crystal	space group	theory	result	observed
cubic Li2S	-	DFT (PBE)	density 1.642 g/cm³; mean distance to the nearest neighbour 2.471 Å; lattice constant a 5.706 Å; mean distance from the S site to its 8 nearest neighbours 2.471 Å	density = 1.7 g/cm³, a = 5.71 Å (fluorite, X-ray diffraction)
tetragonal Ba1 Fe2 O6 Zr1	#123	DFT (r2SCAN)	density 6.367 g/cm³; mean distance to the nearest neighbour 2.051 Å; lattice constant a 3.867 Å; lattice constant c 7.608 Å; mean distance from the Zr site to its 12 nearest neighbours 2.563 Å	-
rhombohedral Co1 Rh1	#166	DFT (PBE)	density 10.50 g/cm³; mean distance to the nearest neighbour 2.611 Å; lattice constant a 2.641 Å; lattice constant c 12.72 Å; shortest distance from Rh to another atom 2.611 Å	-
cubic Li1 O6 Os1 Si2	#225	DFT (PBE)	density 5.181 g/cm³; mean distance to the nearest neighbour 2.051 Å; lattice constant a 7.651 Å; mean distance from the Si site to its 12 nearest neighbours 2.705 Å	-
hexagonal La1 Pt5	#191	DFT (PBEsol)	density 16.90 g/cm³; mean distance to the nearest neighbour 2.752 Å; lattice constant a 5.376 Å; lattice constant c 4.375 Å; mean distance from the La site to its 18 nearest neighbours 3.345 Å	a = 5.393, c = 4.388 Å
cubic Cd1 P2	#205	DFT (r2SCAN)	density 4.486 g/cm³; mean distance to the nearest neighbour 2.267 Å; lattice constant a 6.368 Å; shortest distance from Cd to another atom 2.726 Å	Cd1 P2 (α, Pna21): density = 4.18 g/cm³ (single crystal, X-ray)
Ca4Cu2PbBi	R-3m	DFT (PBE)	density 5.459 g/cm³; mean distance to the nearest neighbour 3.160 Å; lattice constant a 5.303 Å; lattice constant c 26.36 Å; mean distance from the Cu site to its 14 nearest neighbours 3.485 Å	-
C5Si3	P3m1	DFT (PBEsol)	density 3.287 g/cm³; mean distance to the nearest neighbour 1.707 Å; lattice constant a 2.676 Å; lattice constant c 11.75 Å; mean distance from the C site to its 4 nearest neighbours 1.684 Å	-
rhombohedral Bi1 Li2 O6 Sb1	#146	DFT (PBEsol)	density 6.650 g/cm³; mean distance to the nearest neighbour 1.993 Å; lattice constant a 5.231 Å; lattice constant c 13.93 Å; mean distance from the Sb site to its 6 nearest neighbours 2.004 Å	-
Sn2GePb	P3m1	DFT (PBE)	density 6.159 g/cm³; mean distance to the nearest neighbour 2.769 Å; lattice constant a 4.585 Å; lattice constant c 7.659 Å; mean distance from the Pb site to its 4 nearest neighbours 2.912 Å	-
rhombohedral ordered InGa0.5Al0.5Se3	#146	DFT (PBEsol)	density 5.774 g/cm³; mean distance to the nearest neighbour 2.557 Å; lattice constant a 6.678 Å; lattice constant c 17.88 Å; mean distance from the Se site to its 4 nearest neighbours 2.673 Å	-
SrSc2SnO6	R32	DFT (PBEsol)	density 5.117 g/cm³; mean distance to the nearest neighbour 2.030 Å; lattice constant a 5.611 Å; lattice constant c 14.01 Å; mean distance from the Sn site to its 3 nearest neighbours 1.986 Å	-